crystal  space group  system  functional  remark  highest-frequency Γ mode without LO–TO splitting [cm^-1]  experiment
Cu2Ga2STe3  C2  under biaxial strain of +2% in the (001) plane  DFT (PBEsol)  without LO-TO splitting  289  -
RbKS5  Cm  under 4.5 GPa pressure  DFT (PBEsol)  without LO-TO splitting  476  -
cubic magnesium peroxide  -  -  DFT (PBEsol)  without LO-TO splitting  906  -
Li2YAlSeS3  Pm  with the lattice vectors of Li2YScSeS3  r2SCAN meta-GGA  without LO-TO splitting  361  -
Ta2Pd  I4/mcm  -  PET-MAD-S 1.6 (machine-learned potential)  without LO-TO splitting  329  -
TiNbCr4  F-43m  -  MACE-MPA-0 (machine-learned potential)  without LO-TO splitting  313  -
CaBi2S4  Cmcm  -  DFT (PBEsol)  without LO-TO splitting  292  -
Ti2Cd  I4/mmm  -  HSE06 hybrid DFT  without LO-TO splitting  301  -
Sr6AuN  C2/m  -  DFT (PBEsol)  without LO-TO splitting  252  -
In2PbCl6  R3  -  r2SCAN meta-GGA  without LO-TO splitting  277  -
LaSc2O4I  P4/mmm  -  MACE-MPA-0 (machine-learned potential)  without LO-TO splitting  515  -
YSF (yttrium sulfide fluoride)  P-6m2  -  r2SCAN meta-GGA  without LO-TO splitting  389  -
KLiAl2Si2  P4mm  -  MACE-MPA-0 (machine-learned potential)  without LO-TO splitting  303  -
alpha′-Ag3In  Pm-3m  +5.4% shear strain between [110] and [001]  DFT-LDA  without LO-TO splitting  173  -
K2InGaS4  I-4  -  DFT (PBEsol)  without LO-TO splitting  357  -
chalcopyrite CuBSe2  I-42d  under biaxial strain of +1% in the (001) plane  r2SCAN meta-GGA  without LO-TO splitting  575  -
Au4Pd3  I4/mmm  with the lattice vectors of Au4Cu3  r2SCAN meta-GGA  without LO-TO splitting  229  -
ZnSnF6 (zinc hexafluorostannate)  R-3  -  MACE-MPA-0 (machine-learned potential)  without LO-TO splitting  583  -
AgSn4  Ccce  -  HSE06 hybrid DFT  without LO-TO splitting  145  -
CaAl2S4 (calcium thioaluminate)  R-3m  under +1.5% shear between [1-100] and [0001]  HSE06+D3  without LO-TO splitting  601  -
PbSi7C2Ge6  Imm2  [001] axis strained uniaxially by -0.8%  MACE-MPA-0 (machine-learned potential)  without LO-TO splitting  486  -
GePTe3  R-3  under biaxial strain of +1.5% in the (0001) plane  DFT-LDA  without LO-TO splitting  292  -
SnCSi  Imm2  +2.4% biaxial strain in the (001) plane, other dimensions held  DFT (PBEsol)  without LO-TO splitting  564  -
hawleyite (cadmium sulphide)  -  [001] axis strained uniaxially by +1%  DFT (PBEsol)  without LO-TO splitting  234  CdS (F-43m): highest zone-centre phonon 246 cm⁻¹ (film, 4.1 nm, 100 K, in situ resonant Raman)
CsRb2Ir3Te6  Cm  -  MACE-MPA-0 (machine-learned potential)  without LO-TO splitting  168  -
In3AlNP3  Cm  under +3.6% shear between [001] and [010]  MACE-MPA-0 (machine-learned potential)  without LO-TO splitting  489  -
TaNbCu3In3  P4mm  -  PET-OMAD-S (machine-learned potential)  without LO-TO splitting  225  -
InAl4P4Sb  R3m  +3% uniaxial strain along [11-20]  r2SCAN meta-GGA  without LO-TO splitting  462  -
V2Nb2CN3  P4mm  -  PET-OMAD-S (machine-learned potential)  without LO-TO splitting  668  -
B2NP  P-4m2  -  r2SCAN meta-GGA  without LO-TO splitting  988  -
Cu4SnTe4  I-42m  -  DFT (PBEsol)  without LO-TO splitting  187  -
CsFeF6  R-3m  with the lattice vectors of CsOsF6  HSE06 hybrid DFT  without LO-TO splitting  683  -